Computed values

| crystal | symmetry | case | experiment | functional | remark | result |
|---|---|---|---|---|---|---|
| Ti2RuFeO6 | R3 | -2.25% [11-20] uniaxial strain, lateral dimensions fixed | - | PBEsol | - | calculated lowest direct band-gap energy E_dir 0.593 eV |
| Sc5AlN6 | C2/m | - | - | PBE | - | unit cell dimension a 16.33 Å; unit-cell edge length b 3.148 Å; cell parameter along the c axis 5.468 Å; mass per unit volume 4.201 g/cm^3; mean nearest-neighbour distance 2.202 Å; lattice parameter β (conventional cell) 109.2 ° |
| ordered Hf0.25Zr0.75O2 | I-42m | (110) in-plane biaxial strain of +1.6%, no out-of-plane cell relaxation | - | PBE | doubtful | hole effective mass m_h* harmonically averaged over directions 1.415 mₑ |
| Ga3P2As | Cc | -2% biaxial strain in the (001) plane | - | HSE06@PBE | - | calculated electronic band gap 1.9 eV |
| In2AlP2As | Cm | - | - | PET-MAD-S 1.6+D3(BJ) (machine-learned potential) | - | formation enthalpy -0.5 eV atom⁻¹ |
| CuO | - | 2D form | - | WC | - | density of states within about 0.2 eV of the Fermi energy 0.606 states/eV per atom |
| β-LiPb | Pm-3m | - | volume 21.84 Å³/atom (diffraction) | PBE+D3(BJ) | - | cell volume per atom 21 Å^3/atom |
| Al3As2Sb | P3m1 | - | - | PBE | doubtful | cell volume per atom 26 Å^3/atom |